rock-salt barium monoxide was studied in PBE0, where its atomic volume equals 21.2 Å^3/atom.
Within r2SCANh, Ba₂HgS₅ (Pnma, no. 62) is found to have an atomic volume of 28.1 Å^3/atom. As measured, it has a volume of 27.67 Å³/atom (293 K, diffraction).
LaOBr (lanthanum oxide bromide) (P4/nmm, no. 129) was studied in r²SCAN, where its atomic volume equals 21.9 Å^3/atom. Experimentally, LaOBr (P4/nmm) has a volume of 21.07 Å³/atom (diffraction).
wurtzite CdS (P63mc) was studied in PBEsol, where its formation energy per atom equals -0.63 eV per atom. In experiments on it, the formation enthalpy is -162 kJ/mol, or -0.84 eV/atom (α (hexagonal), 298 K).
chalcopyrite copper iron disulfide was studied in LDA (remark: without LO-TO splitting), where its highest-frequency Γ mode without LO–TO splitting equals 427 1/cm.
orthorhombic copper metagermanate (Pmma, no. 51) (at the r2SCAN+U+rVV10 geometry) was studied in G0W0 from r2SCAN (remark: by VASP), where its calculated band gap equals 3.51 eV. Experiment gives it an optical gap of 3.5 eV (roughly, at an unstated temperature, from the absorption edge).
Within LAK, halite (table salt) is found to have a cell length a of 5.553 Å. As measured, it has a = 5.64 Å (cubic).
Within B3LYP, GeIn₂Na₂S₆ (Cc, no. 9) is found to have a cell length a of 12.431 Å, a unit-cell parameter b of 8.055 Å, a lattice parameter c of 12.664 Å and an interaxial angle β of 108.59 °. In experiments on it, a = 12.165, b = 7.821, c = 12.236 Å (single crystal, 293 K, single-crystal X-ray diffraction, on the paper's own axes).
Within revPBE, alpha-cobalt diiodide (remark: it relaxed far from the starting structure; in its own antiferromagnetic order) is found to have a net spin moment of 0.00 μB per atom.
rock-salt HfN (Fm-3m) was studied in vdW-DF3-opt2, where its vL equals 6.01 km s⁻¹, its shear wave velocity equals 3.41 km s⁻¹ and its TD equals 491 K. In experiments on HfN (Fm-3m), the Debye temperature is 421 K (B1, calorimetric, computed per mole of metal atoms only, low-temperature specific heat).
Within r2SCANh, TaCl₅ (tantalum(V) chloride) (C2/m, no. 12) is found to have a formation energy per atom of -1.60 eV per atom. Experiment gives it a formation enthalpy of -857 kJ/mol (298 K).
Within G0W0 and the Bethe-Salpeter equation, for the lowest exciton, which may be dark or indirect, orthorhombic barium dibromide (geometry optimized at the r²SCAN+rVV10 level) is found to have a calculated Eg^opt of 6.27 eV.
Within OFR2, chalcopyrite CuGaS2 (I-42d) is found to have a shear modulus (isotropic average) of 36.9 GPa, a tensile modulus (isotropic) of 96.9 GPa, an aggregate Poisson's ratio of 0.312, a second-order elastic constant C11 of 113 GPa, a second-order elastic constant C12 of 66.6 GPa and a second-order elastic constant C13 of 73.8 GPa.
Within PBEsol, Gd₃Ga₅O₁₂ (GGG) (Ia-3d, no. 230) is found to have a second-order elastic constant C33 of 269 GPa, a second-order elastic constant C44 of 83.1 GPa and a second-order elastic constant C66 of 83.1 GPa. In experiments on it, the C44 is 90.42 GPa (garnet, single crystal).
Within r²SCAN, B2 nickel monoaluminide (Pm-3m, no. 221) is found to have a formation energy per atom of -0.68 eV per atom. Experimentally, it has a formation enthalpy of -120 kJ/mol (B2).
MnP-type nickel monosilicide (Pnma, no. 62) was studied in rev-vdW-DF2, where its cell length a equals 5.168 Å, its unit-cell parameter b equals 3.356 Å and its lattice parameter c equals 5.592 Å. When it is measured, a = 5.178, b = 3.331 Å (orthorhombic Pnma, Pnma setting, powder XRD, on the paper's own axes).
Within rVV10, rhombohedral tetraboron carbide is found to have a vL of 13.8 km s⁻¹, a shear wave velocity of 8.58 km s⁻¹ and a TD of 1438 K. In experiments on B4C (R-3m), the longitudinal speed of sound is 13.42 km/s (ceramic, density 2.52 g/cm3), the transverse speed of sound is 8.87 km/s (ceramic, ultrasonic) and the Debye temperature is 1480 K (polycrystal, from elastic constants, ultrasonic pulse-echo overlap).
Within r2SCANh, Sr(N₃)₂ (strontium diazide) (Fddd, no. 70) is found to have a high-frequency dielectric constant of 2.78.
spinel CdCr2Se4 (Fd-3m) was studied in MS2, where its net spin moment equals 0.86 μB per atom. Experiment gives it a saturation moment per atom of 0.8571 μB (powder, SQUID magnetometry at low temperature).
cubic Laves phase Ir₂La was studied in B3LYP, where its formation energy per atom equals -0.91 eV per atom.
Within HSE06, corrected for spin-orbit coupling, BiO₉SmW₂ (Pnma, no. 62) is found to have a formation energy per atom of -2.27 eV per atom.
Within MS2, BiSeI (bismuth selenide iodide) (Pnma, no. 62) is found to have a formation energy per atom of -0.40 eV per atom. Experimentally, BiSeI (Pnma) has a formation enthalpy of -102.4 kJ/mol, or -0.3538 eV/atom (powder, 298 K, EMF with an ionic-liquid electrolyte).
Within PBE, paraguanajuatite (bismuth triselenide) is found to have a cell length a of 4.189 Å and a lattice parameter c of 31.696 Å. Experimentally, it has a = 4.15, c = 28.55 Å (X-ray diffraction).
Within r2SCAN+D4, LuNi₂B₂C (lutetium nickel borocarbide) (I4/mmm, no. 139) is found to have a shear modulus (isotropic average) of 85.6 GPa, a tensile modulus (isotropic) of 226 GPa, an aggregate Poisson's ratio of 0.319, a second-order elastic constant C11 of 311 GPa, a second-order elastic constant C12 of 178 GPa and a second-order elastic constant C13 of 138 GPa. In experiments on LuNi2B2C (I4/mmm), the C11 is 293.9 GPa (77 K, ultrasonic phase method) and the C12 is 163.4 GPa (77 K, ultrasonic phase method).
Within HSE06, Ti5Ge3 (P63/mcm) is found to have a net spin moment of 0.06 μB per atom.
rock-salt RbI (Fm-3m) was studied in rev-vdW-DF2, where its vL equals 2.32 km s⁻¹, its shear wave velocity equals 1.26 km s⁻¹ and its TD equals 105 K. Measurements on it find a longitudinal speed of sound of 2.245 km/s (298 K), a transverse speed of sound of 1.179 km/s (NaCl structure, polycrystal, derived from elastic constants and density, VRH average) and a Debye temperature of 103 K (0 K).
Within revPBE, antifluorite dilithium selenide is found to have a cell length a of 6.081 Å. In experiments on Li2Se (Fm-3m), a = 6.002 Å (antifluorite).
CGeV₂ MAX phase was studied in MS2, where its atomic volume equals 11.6 Å^3/atom.
Within MS2, ZnAs2 (P21/c) is found to have a cell length a of 9.200 Å, a unit-cell parameter b of 7.652 Å, a lattice parameter c of 7.970 Å and an interaxial angle β of 102.49 °. In experiments on ZnAs2 (P21/c), a = 9.287, b = 7.691, c = 8.01 Å (X-ray diffraction, on the paper's own axes).
aeschynite-type calcium metatantalate (r2SCAN-optimized structure) was studied in r2SCAN with independent particles and G0W0's gap, where its high-frequency dielectric constant equals 4.17.
Within revPBE+D3, CeNi2Al3 (P6/mmm) is found to have a vL of 6.23 km s⁻¹, a shear wave velocity of 3.71 km s⁻¹ and a TD of 490 K.
Within r2SCAN+D3, ZrI₃ (zirconium(III) iodide) (Pmmn, no. 59) is found to have a formation energy per atom of -1.11 eV per atom. As measured, ZrI3 (phase not stated) has a formation enthalpy of -397.48 kJ/mol (298 K).